Computed values

AlBPSb in P3m1, at 9 GPa | PBEsol+D3(BJ) | average volume per atom: 17.6 Å³/atom
NaCl-type SnAs | AM05 | average volume per atom: 23.3 Å³/atom
zinc-blende CdTe in F-43m, -2.4% biaxial strain in the (001) plane | PBE | average volume per atom: 35.8 Å³/atom; vs lab value: unstrained CdTe (F-43m): volume = 34.01 Å³/atom (diffraction)
galena (PbS) in Fm-3m | PBEsol | average volume per atom: 25.7 Å³/atom; vs lab value: volume = 26.15 Å³/atom (diffraction)
beta-SrCN$_{2}$, -1.6% isotropic strain within the (0001) plane | PET-OMAD-S (machine-learned potential) | average volume per atom: 16.5 Å³/atom; vs lab value: unstrained SrCN2 (R-3m): volume = 17.12 Å³/atom (293 K, diffraction)
cubic Ru$_{4}$Ti$_{3}$Sc in Im$\bar{3}$m | PET-OMAD-S (machine-learned potential) | average volume per atom: 14.5 Å³/atom
rhombohedral C in R$\bar{3}$m, -2.4% isotropic strain within the (0001) plane | rev-vdW-DF2 | average volume per atom: 8.4 Å³/atom; vs lab value: unstrained C (Fd-3m): volume = 5.67 Å³/atom (303 K, diffraction)
rhombohedral VTaC$_{2}$ in R3m | PBEsol | average volume per atom: 12.4 Å³/atom
rhombohedral AlBNAs in R3m, +2.4% isotropic strain within the (10$\bar{1}$0) plane | PBEsol | average volume per atom: 12.9 Å³/atom
MgO, -1% isotropic strain within the (110) plane | r²SCAN+rVV10 | average volume per atom: 9.0 Å³/atom; vs lab value: unstrained MgO (Fm-3m): volume = 9.34 Å³/atom (diffraction)
ZnO, -0.5% isotropic strain within the (0001) plane | PW91 | average volume per atom: 12.3 Å³/atom; vs lab value: unstrained ZnO (P63mc): volume = 11.80 Å³/atom (diffraction)
tetragonal ordered Ge$_{0.125}$Si$_{0.875}$ in I$\bar{4}$2m | SevenNet-0 (machine-learned potential) | average volume per atom: 20.8 Å³/atom